Task: estimate the G0W0@r2SCAN, before the exciton result for ilmenite-type SnMgO₃.
Answer: calculated E_g (G0W0, no excitonic correction) 5.33 eV

Task: estimate the r2SCAN+rVV10 result for Ga₂Co (space group P4/mmm).
Answer: volume 14.5 Å^3/atom

Task: estimate the r2SCAN result for a (101) slab of RhTi₅ (space group Cmcm).
Answer: surface energy 1.85 J/m^2

Q: What does r2SCAN give for Y₂SrF₈ (space group C2/m)?
A: The bulk modulus K is 90 GPa.

Task: estimate the LDA result for Al₄W (space group Cm) (compare: mixture).
Answer: V_0 (LDA) 15.50 Å^3/atom and formation energy in the local density approximation -0.158 eV/atom

Q: What does the RPA on formation and cohesion (on r2SCAN's orbitals) give for NbSnS₂ (space group P6₃/mmc) (remark: from white Sn)?
A: The energy of formation from the elements within the RPA is -0.97 eV/atom.

Task: estimate the r2SCAN result for a (103) slab of Ni₂CaAs₂ (space group I4/mmm) (nonmagnetic calculation).
Answer: work function φ 4.02 eV

Task: estimate the r2SCAN+DMFT at 600 K with a fixed double counting and no 4f levels on tetravalent Ce result for filled skutterudite Fe₄CeP₁₂.
Answer: equal-time local moment from DMFT 1.526 μ_B

Task: estimate the r2SCAN result for TaCr (space group Pm-3m).
Answer: volume 14.9 Å^3/atom

Task: estimate the r2SCAN result for ZrNiPb (space group F-43m).
Answer: relative total energy ΔE of the ZrBeSi-type polymorph 270 meV/atom

Task: estimate the PBEsol result for Co2(AsO4)Cl (space group P21/m).
Answer: volume 13.4 Å^3/atom
Measurements on Co2(AsO4)Cl (P21/m) find a volume of 13.98 Å³/atom (diffraction).

Q: What does r2SCAN give for Ga₂MoTi₃ (space group Cmmm)?
A: The bulk modulus K is 149 GPa.